Computed values

B2 PdIn was studied in PBEsol, where its ΔHf equals -0.5 eV/atom. Experiment gives it a formation enthalpy of -122.8 kJ/mol (powder, 320 K, liquid-tin solution calorimetry). AcPtI (actinium platinum iodide) (P-3m1, trigonal) was studied in r2SCAN, where its ΔHf equals -1.5 eV/atom. Bi1 O22 Sr4 Ta1 V6 (P1, triclinic) was studied in r2SCAN, where its ΔHf equals -2.8 eV/atom. Within r2SCAN, Bi6 O12 Sb1 (R-3, rhombohedral) is found to have a ΔHf of -1.3 eV/atom.